Compound; Symmetry; Case; Method; Result; expt.
monoclinic Zn₃SeS₂; Cc, #9; -; DFT (r2SCAN); "κ_L along a at 300 K (BTE, r2SCAN) 18.69 W/(m K); lattice contribution to the thermal conductivity along b at 300 K (Boltzmann transport, r2SCAN meta-GGA) 16.58 W/(m K); c-axis κ_lat at 300 K from first-principles Boltzmann transport (r²SCAN) 18.90 W/(m K); Λ at κ_cum/κ_L = 0.5 (r2SCAN phonon BTE, 300 K) 215.8 nm; isotope-pure κ_ph at T = 300 K, averaged over directions (BTE, r2SCAN) 18.80 W/(m K); four-phonon scattering fraction for heat-carrying modes at 300 K from the Boltzmann transport equation with r2SCAN 14.3 %"; -
Y2MgTe4; Fd-3m; -; HSE06 with spin-orbit coupling; calculated bandgap 1.0 eV; -
CdGaSbS; Pmn21; temperature: 300; Boltzmann equation in r²SCAN+rVV10; "average κ_L at 300 K (BTE, r2SCAN) 8.99 W/(m K); lattice thermal conductivity along the least conductive direction at 300 K (BTE, r2SCAN) 7.51 W/(m K); ratio of κ_L in the most conductive direction to that in the least conductive at 300 K (Boltzmann transport, r²SCAN) 1.42; r2SCAN BTE mode-averaged phonon linewidth normalized by frequency at 300 K 1.08 %; fraction of the phonon thermal conductivity carried by interband tunneling at 300 K (r2SCAN BTE) 0.58 %"; -
triclinic VZn₂BiO₆; P-1, #2; -; r²SCANh; calculated bandgap 3.9 eV; band gap = 2.4 eV (powder, diffuse reflectance)
monoclinic SrSiN₂; P2₁/c, #14; -; r²SCAN with the gap of HSE06, with independent particles; highest principal refractive index n_max (532 nm) 2.14; -
monoclinic Sc₄Y₃LaO₁₂; Pm, #6; temperature: 300; Boltzmann equation in PBEsol; "average phonon thermal conductivity at 300 K from Boltzmann transport with the PBEsol functional 2.68 W/(m K); smallest principal value of the PBEsol BTE lattice thermal conductivity tensor at 300 K 2.47 W/(m K); PBEsol-BTE phonon thermal conductivity anisotropy factor (maximum/minimum) at T = 300 K 1.16; mean relative phonon linewidth at 300 K (BTE, PBEsol) 4.07 %; relative contribution of phonon coherences to the lattice thermal conductivity at 300 K (BTE, PBEsol) 23.57 %"; -
orthorhombic ScSe₃; Cmcm, #63; -; rev-vdW-DF2; volume 21 Å^3/atom; -
Li2CaSiO4; I-42m; -; DFT (r2SCAN); formation enthalpy -2.9 eV/atom; -
HfTaAs; Pnma; -; DFT (r2SCAN); "second-largest principal plasma energy ħω_p as a fraction of the largest 0.97; flat-surface solar absorptance 45 %; daylight transmittance at a film thickness of 200 nm 0.00 %; plasmonic figure of merit −ε′/ε″ at 555 nm 0.00; R at 555 nm 53 %; 555 nm reflectivity contrast between light polarizations 5 points"; -
rhombohedral Nb₂Ti₂C₃; R-3m, #166; -; DFT (r2SCAN); volume 12 Å^3/atom; -
NaTl-type AlLi; -; -; r²SCAN, with independent particles; "imaginary part of the film's refractive index at 193 nm 1.91; Re(ñ) of the film at 193 nm 0.27; thickness needed to block 193 nm light to OD 3 63 nm"; -
rhombohedral Sn₂Zr₅C₃; R-3m, #166; -; DFT (r2SCAN); net magnetic moment μ 0.0 μ_B/atom; -
Sc2Ir6B; Fm-3m; (111) surface; DFT (PBEsol); electron work function 5.2 eV; -
rhombohedral In₃Se₄; R-3m, #166; -; DFT (r2SCAN); "width of the spectral range with hyperbolic behavior 0.74 eV; C* value in CIELAB colour space 6; CIE L* 63; a* value -4; CIELAB yellow-blue coordinate b* -5; lowest plasma energy E_p over electric-field directions 1.32 eV"; -
monoclinic FeNa₂F₅; C2/c, #15; -; r²SCAN+U; formation enthalpy -2.9 eV/atom; -
orthorhombic CdMg₃S₄; Pmn2₁, #31; -; r²SCAN+rVV10; volume 23 Å^3/atom; -